Simulation summary

Q: What does DFT (PBEsol) give for V4CdO10 in Amm2 (ε_[001] = +0.75%, uniaxial)?
A: The V/N is 14.8 Å³/atom.

Task: estimate the rMS-RPBEl result for Sr4Pt3P in Pmm2.
Answer: V/N 27.8 Å³/atom

Task: estimate the PET-MAD-S 1.6 (machine-learned potential) result for BaHfSe3 in Amm2.
Answer: V/N 28.3 Å³/atom

Q: What does DFT (PBEsol) give for SnGeSb in P-3m1?
A: The V/N is 33.2 Å³/atom.

Task: estimate the r2SCAN meta-GGA result for Pt5CuP in P4/mmm (under biaxial strain of -0.75% in the (001) plane).
Answer: V/N 14.8 Å³/atom

Task: estimate the DFT (PBEsol) result for silica in Ama2 (P = 8 GPa).
Answer: V/N 12.3 Å³/atom
In the lab, SiO2 (P3121) at ambient pressure shows a volume of 12.56 Å³/atom (diffraction).

Task: estimate the SevenNet-l3i5 (machine-learned potential) result for Au6In2Sb in C2/m.
Answer: V/N 20.4 Å³/atom

Task: estimate the DFT (PBEsol) result for Ag2CuPS4 in Ama2.
Answer: V/N 19.2 Å³/atom

Q: What does PET-OMat-S (machine-learned potential) give for Ba2CdSeO6 in Fm-3m?
A: The V/N is 14.3 Å³/atom.

Task: estimate the r2SCAN meta-GGA result for TlFeSe2 in C2/m (ε_[010] = -3%, uniaxial) (remark: not the ground state; doubtful).
Answer: V/N 24.3 Å³/atom
As measured, unstrained TlFeSe2 (C2/m) has a volume of 25.75 Å³/atom (diffraction).

Q: What does HSE03 give for W3GaC2 in P63/mmc?
A: The V/N is 12.3 Å³/atom.

Task: estimate the PET-OMat-S (machine-learned potential) result for RhCoAl2 in Fm-3m.
Answer: V/N 12.6 Å³/atom